Simulation summary

With DFT-r2SCAN, we obtain for MoVC2 (P-3m1) a ρ(300 K) of 45.7 uOhm cm.

Calculations on cubic strontium fluoride (Fm-3m, no. 225) (at 12 GPa) with DFT-PBEsol yield a length of lattice vector a of 5.526 Å, a theoretical density of 4.946 g/cc, an average distance from each atom to its closest neighbor of 2.393 Å, a minimum distance from F to its nearest neighbors of 2.393 Å, a distance from fluorine to the furthest atom in its first coordination sphere of 2.393 Å and a volume change of -11.59 %. In the lab, SrF2 (Fm-3m) at ambient pressure shows a = 5.78 Å. In the lab, SrF2 (cubic, Fm-3m) at ambient pressure shows a density of 4.277 g/cm³ (single crystal, 300 K).

With DFT-PBEsol, we obtain for WC-type hafnium monosulfide (P-6m2, no. 187) a c33 of 313.1 GPa, a c44 of 158.7 GPa, a polycrystalline Poisson's ratio ν (Hill average) of 0.245, a speed of sound (longitudinal, polycrystalline) of 5.389 km/s, a polycrystalline transverse sound velocity of 3.130 km/s and a Θ_D (elastic) of 405.5 K.

Calculations on L1₂-ordered AgPt3 with TPSS yield an E_f of 0.02 eV atom⁻¹.

With PET-OMAD-S (machine-learned potential), we obtain for Mo3Cu (Pm-3m, no. 221) a Hill-averaged shear modulus G_H of 59.27 GPa, a Young's modulus (Voigt–Reuss–Hill average) of 163.8 GPa, a c11 of 257.7 GPa, a c12 of 218.6 GPa, a c44 of 119.0 GPa and a polycrystalline Poisson's ratio ν (Hill average) of 0.382.

Calculations on Ga2AlPN2 (I-4m2, no. 119) with rSCAN yield a computed minimum vertical band gap of 0.797 eV.

With DFT-PBEsol, we obtain for alpha-gallium nitride (-1% biaxial strain in the (0001) plane) a c33 of 404.7 GPa, a c44 of 89.36 GPa, a strain energy of 3.710 meV/atom, a polycrystalline Poisson's ratio ν (Hill average) of 0.275, a speed of sound (longitudinal, polycrystalline) of 7.467 km/s and a polycrystalline transverse sound velocity of 4.162 km/s. In experiments on unstrained GaN (P63mc), the Poisson's ratio is 0.183 (298 K), the longitudinal speed of sound is 7.799 km/s (single crystal, average of measured single-crystal elastic constants) and the transverse speed of sound is 4.44 km/s (from the single-crystal elastic constants). In experiments on unstrained GaN (wurtzite, P63mc), the C33 is 379 GPa and the C44 is 105 GPa (single crystal, bulk).

Calculations on delafossite copper aluminum oxide (R-3m, no. 166) (-1% biaxial strain in the (0001) plane) with WC yield a computed band gap E_g of 1.95 eV.

With PET-OMat-S (machine-learned potential), we obtain for Al3P2As (I-4m2) a wavenumber of the lowest-lying optical phonon at the Brillouin zone centre (negative if imaginary) of 102.8 cm-1, an average κ_L at 300 K of 45.18 W/m·K, a basal-plane (⊥ c) lattice thermal conductivity at T = 300 K of 51.73 W/m·K and a κ_l,avg (300 K, no isotope scattering) of 45.18 W/m·K.

With SevenNet-0 (machine-learned potential), we obtain for VTaCN (P-6m2, no. 187) an E_f of -0.69 eV atom⁻¹.

With DFT-PBEsol, we obtain for NiAs-type nickel antimonide a Θ_D (elastic) of 328.6 K.

With DFT-PBEsol, we obtain for HfSnC2 (P-4m2, no. 115) a conduction-band effective mass of 0.30 m₀.

With MACE-MPA-0 (machine-learned potential), we obtain for ScGaN2 (P3m1, no. 156) a volume per atom of 13.1 Å³ per atom.

With DFT-PBEsol, we obtain for MgZnO2 (P3m1, no. 156) (-1% biaxial strain in the (0001) plane) a polycrystalline transverse sound velocity of 3.127 km/s and a Θ_D (elastic) of 461.4 K.

With PET-OMAD-S (machine-learned potential), we obtain for ScAlN2 (P4/mmm, no. 123) a volume per atom of 9.9 Å³ per atom.

Calculations on MgAgBi (F-43m, no. 216) (on the lattice of MgAgSb) with DFT-PBEsol yield an average distance from each atom to its closest neighbor of 2.802 Å and an avg. NN distance at the Bi site (4 neighbors) of 2.802 Å.

With PET-OMAD-S (machine-learned potential), we obtain for B3SbAs2 (Imm2, no. 44) an incompressibility of 120 GPa.

Calculations on CuPt-ordered InGaP2 with PET-OMAD-S (machine-learned potential) (remark: without LO-TO splitting) yield a highest-frequency Γ mode without LO–TO splitting of 345 cm-1. Measurements on InGaP2 (alloy, F-43m) find a highest zone-centre phonon of 372 cm⁻¹ (infrared transmission).

Calculations on rock-salt HfN (Fm-3m) with DFT-PBE yield an incompressibility of 272 GPa. As measured, HfN (Fm-3m) has a bulk modulus of 260 GPa.

Calculations on TiRu2Ta (P4/mmm, no. 123) with PET-OMat-S (machine-learned potential) yield an incompressibility of 226 GPa.

With DFT-r2SCAN, we obtain for PdAuSnSb (P3m1) a volume per atom of 21.8 Å³ per atom.

Calculations on TaGa3 (I4/mmm, no. 139) with DFT-PBEsol yield a volume per atom of 15.4 Å³ per atom. Experiment gives it a volume of 16.05 Å³/atom (diffraction).

Calculations on hexagonal close-packed ruthenium (at 1.5 GPa) with SCAN yield a volume per atom of 13.3 Å³ per atom. When Ru (P63/mmc) at ambient pressure is measured, the volume is 13.55 Å³/atom (diffraction).

With PBEsol+D3, we obtain for AlSb (F-43m) (at 6 GPa) a volume per atom of 26.7 Å³ per atom. Measurements on AlSb (F-43m) at ambient pressure find a volume of 28.86 Å³/atom (diffraction).

Calculations on Na3LiF4 (Pm-3m, no. 221) with DFT-PBEsol yield a Θ_D (elastic) of 522.7 K.

Calculations on WMo2 (P-3m1, no. 164) with DFT-r2SCAN yield a ρ(300 K) of 5.5 uOhm cm.

Calculations on TiAg2Al (P4mm, no. 99) with DFT-PBE yield a DOS near E_F (about ±0.2 eV) of 0.610 states/eV per atom and an average band velocity magnitude at E_F of 3.929 10⁵ m/s.

With DFT-PBE, we obtain for rock-salt NbC (Fm-3m) a DOS near E_F (about ±0.2 eV) of 0.371 states/eV per atom, an average band velocity magnitude at E_F of 8.028 10⁵ m/s, a Hill-averaged shear modulus G_H of 204.9 GPa, a Young's modulus (Voigt–Reuss–Hill average) of 501.8 GPa, a c11 of 671.8 GPa and a c12 of 119.3 GPa. Experimentally, it has a shear modulus of 200 GPa (cubic, 293 K), a Young's modulus of 580 GPa, a C11 of 620 GPa (rock salt, single crystal) and a C12 of 200 GPa (rock salt, single crystal).

Calculations on Ir2RhAg (P3m1) with PET-OMat-S (machine-learned potential) yield a wavenumber of the lowest-lying optical phonon at the Brillouin zone centre (negative if imaginary) of 63.16 cm-1.

With GW (G0W0 from PBE), we obtain for zinc-blende AlP (F-43m) (+1% biaxial strain in the (001) plane, other dimensions held) a computed band gap E_g of 2.28 eV. In experiments on unstrained AlP (F-43m), the band gap is 2.45 eV (300 K, indirect absorption edge).

Calculations on La3CdHg2 (P-3m1, no. 164) with DFT (LDA) (remark: doubtful: it includes the strain energy of another functional's geometry) yield an enthalpy of mixing ΔH_mix from the Pm-3m end members LaCd and LaHg of -0.508 meV/atom.

Calculations on TiMoGe2 (P4mm, no. 99) with DFT-PBE yield a DOS near E_F (about ±0.2 eV) of 0.503 states/eV per atom and an average band velocity magnitude at E_F of 4.898 10⁵ m/s.